Simulation summary

LDA gives Ca2SnSb (Amm2) a mean atomic volume of 27.9 A^3/atom.

PBEsol gives a freestanding sheet of GeSe (strained +1% along both in-plane axes) a calculated bandgap energy of 0.96 eV.

GLLB-SC predicts that CaMgPCl (R3m, #160) has a calculated bandgap energy of 3.58 eV.

r2SCAN gives LiAsSe2 (R-3m) a calculated bandgap energy of 1.10 eV. Measurements on LiAsSe2 (Cc) find a band gap of 1.06 eV (powder).

PBEsol predicts that Li2TiSiO5 (P4/nmm) (+1.5% biaxial strain in the (001) plane, other dimensions held) (remark: without LO-TO splitting) has a highest-frequency Γ mode without LO–TO splitting of 955 cm-1.

CHGNet 0.3.0 (machine-learned potential) gives Ca$_2$AuAs (Fm-3m, #225) (+1.5% equibiaxial strain in (110)) a mean atomic volume of 24.6 A^3/atom.

rigid-ion Morse (force field) gives ordered Ge$_{0.5}$Si$_{0.5}$O$_2$ (F-43m, #216) a mean atomic volume of 18.9 A^3/atom.

PBEsol gives β1-NiZn (P4/mmm) a bulk modulus of 172 GPa.

GFN1-xTB (tight binding) predicts that β-Si3N4 (P63/m) (-0.8% biaxial strain in the (11-20) plane) has a total energy per atom referenced to zero strain of 1.580 meV atom⁻¹ and a ⟨σ$_∥$⟩ (tension positive) of -2.813 GPa.

PBEsol gives β-tridymite SiO$_2$ (+1.2% equibiaxial strain in (0001)) a lattice strain perpendicular to the (0001) planes of -0.870 %.

GFN1-xTB (tight binding) gives WMoS$_2$Se$_2$ (P3m1, #156) (+1.5% equibiaxial strain in (0001)) (remark: without LO-TO splitting) a highest-frequency Γ mode without LO–TO splitting of 407 cm-1.

PBE gives Ba4PbTi5O15 (P4/mmm) (-0.5% uniaxial strain along [110]) a conduction-band effective mass of 0.64 m₀.